First-principles data

Calculations on TaZrLuO6 in Cm with DFT-HSE06 yield a cell volume per atom of 11.7 Å³ per atom.

With r2SCANh, we obtain for Mg2SiSe4 in Pnma a cell volume per atom of 23.3 Å³ per atom.

With r2SCAN+rVV10, we obtain for CoAsTe in P213 a cell volume per atom of 17.7 Å³ per atom.

Calculations on Cl3AsF6 in P2/c with r2SCAN+rVV10 yield a cell volume per atom of 16.3 Å³ per atom. As measured, Cl3AsF6 (P21/c) has a volume of 17.96 Å³/atom (130 K, diffraction).